Computed values

HgCd4Te5 (I-4), (120) surface | r2SCAN+rVV10 | γ$_{surf}$: 0.3 J m⁻²
Ba3Hf2O7 (I4/mmm) | PBE0 | net spin moment: 0.0 μB per atom
tin niobium oxide (SnNb$_2$O$_6$) (C2/c) | DD-r2SCANH with spin-orbit coupling | calculated band gap E$_g$: 2.8 eV [lab value: optical gap = 2.33 eV (roughly, with about 2.45 eV in most powders from a flux, at an unstated temperature, by diffuse reflectance)]
calcium beryllium selenide (CaBeSe$_2$) (I-42d), (1 1 0)-oriented surface | r²SCAN | ionisation energy: 4.6 eV
B1 LaTe | the Boltzmann equation for a metal (r2SCAN, scaled by Ziman's formula, with PBEsol's spin-orbit correction) | Ziman resistivity ρ$_e$-ph at T = 77 K (r²SCAN plus SOC correction, if any): 6.55 micro-ohm cm
ordered Ba$_{0.2}$Sr$_{0.8}$O (C2/m) | r2SCAN+rVV10 | net spin moment: 0.0 μB per atom
RbIF$_4$ (I4/mcm) | r2SCAN+rVV10 | mean atomic volume: 20 Å3/atom
Th$_5$SiS$_4$ (Immm) | r²SCAN | mean atomic volume: 24 Å3/atom
PrSn2 (Cmmm) | r²SCAN | electron-phonon resistivity at 300 K: 30 micro-ohm cm
intermetallic Co$_2$MnPb (Fm-3m) | phonons alone in PBEsol, with the spins held in order, at 300 K | mean free path of conduction electrons at 300 K limited by lattice vibrations alone: 20.6 nm | ρ$_{ph}$(300 K): 7.65 micro-ohm cm
Hf2AlN MAX phase (P63/mmc), spin-orbit: if heavy | the Boltzmann equation for a metal (on r2SCAN's electron-phonon coupling, with PBEsol's spin-orbit correction) | resistivity due to phonon scattering at 300 K, calculated with the r2SCAN functional and any correction for spin-orbit interaction: 20.13 micro-ohm cm | electrical resistivity due to phonon scattering at 300 K along the least resistive direction: 17.81 micro-ohm cm | maximum-to-minimum directional resistivity ratio: 1.53 | electron mean free path λ at 300 K (r2SCAN, with any SOC correction): 8.3 nm | Drude momentum relaxation time of electrons at 300 K in r2SCAN, with any spin-orbit coupling correction included: 13.4 fs | r2SCAN square-wire resistivity ρ (w = 8 nm, T = 300 K, any SOC correction included): 32.0 micro-ohm cm
YGe3 (Cmcm), wavelength: 633, thickness: 10 | PBEsol, for the best-conducting or the mean polarisation | energy ħω_pl of the lowest plasma resonance (highest-conductivity or mean polarisation): 15.85 eV
zinc-blende GaAs | HSEsol | high-frequency dielectric constant: 10.84 | lowest zone-centre optical mode frequency: 275 cm-1 | highest optical phonon frequency for q → 0 including the nonanalytic term: 297 cm-1 [lab value: electronic permittivity = 10.9 (used at 9-11 um)]
terbium copper telluride (Tb$_7$Cu$_3$Te$_{12}$) (P31m), (0001)-oriented surface | r²SCAN (remark: may be polar) | γ$_{surf}$: 0.4 J m⁻²
SrRhGe2 (Cmcm) | r²SCAN | theoretical density: 6.60 g cm⁻³ | decomposition energy (negative if stable): 49 meV atom⁻¹ | E$_{coh}$: 4.44 eV/atom | DOS(E$_F$): 0.45 per eV per atom
strontium beryllium oxide (SrBe$_3$O$_4$) (P-62c) | r²SCAN | enthalpy of formation: -3.0 eV/atom
ordered Sc$_{1.5}$Al$_{0.5}$N (P6$_3$/mmc), temperature: 300, mass of: Sc, mass: 178.5 | Boltzmann equation in r2SCAN, with Sc's mass set to 178.5 | average phonon linewidth-to-frequency ratio at 300 K from the r2SCAN Boltzmann transport equation with the mass of one element modified: 3.10 % | relative coherence contribution to the lattice thermal conductivity at 300 K (BTE, r2SCAN, one element's mass changed): 2.00 % | 4-phonon to total scattering rate ratio τ$_{4ph}$⁻¹/τ$_{tot}$⁻¹ for heat-carrying modes with one element's mass rescaled (phonon BTE, r2SCAN, 300 K): 13.0 % | mean free path Λ$_{50}$ at which the normalized cumulative κ$_{lat}$ reaches 0.5 (r²SCAN BTE, one element's mass modified, T = 300 K): 36.5 nm
mercury lead antimonide (HgPb$_2$Sb$_2$) (R-3m), (01-15)-oriented surface | r2SCAN+rVV10 | E$_{vac}$ − E$_F$: 4.1 eV
half-Heusler TiPtSn | r²SCAN | lattice thermal conductivity along the a axis at 300 K from the Boltzmann transport equation with r2SCAN: 18.56 W/(m·K) | BTE-calculated b-direction phonon thermal conductivity κ$_{ph}$ at 300 K in r2SCAN: 18.56 W/(m·K) | lattice thermal conductivity along the c axis at 300 K (BTE, r2SCAN): 18.56 W/(m·K) | phonon MFP at 50% of cumulative κ$_L$ at 300 K from the Boltzmann transport equation with r2SCAN: 144.0 nm | mean κ$_{lat}$ at 300 K with no phonon–isotope scattering (r2SCAN phonon BTE): 19.05 W/(m·K) | fractional four-phonon contribution to the inverse lifetime of heat-carrying phonons at 300 K from Boltzmann transport theory at the r2SCAN level: 4.4 %
CuInSiTe$_4$(1 0 2) surface (I-4) | r²SCAN | γ$_{surf}$: 0.4 J m⁻²
manganese cobalt germanide (Mn$_3$Co$_4$Ge) (R-3m), (12-38)-oriented surface | r²SCAN | E$_{vac}$ − E$_F$: 4.2 eV
Cd6FeO8 (I4/mmm) | r²SCAN | theoretical density: 7.14 g cm⁻³ | decomposition energy (negative if stable): 32 meV atom⁻¹ | E$_{coh}$: 3.51 eV/atom
chalcopyrite LiGaTe$_2$ | r2SCAN+rVV10 | lattice thermal conductivity along the most conductive direction at 300 K (BTE, r2SCAN): 7.20 W/(m·K)
lithium barium arsenide (LiBaAs) (P-6m2) | r²SCAN | theoretical density: 4.46 g cm⁻³ | decomposition energy (negative if stable): 44 meV atom⁻¹ | E$_{coh}$: 3.30 eV/atom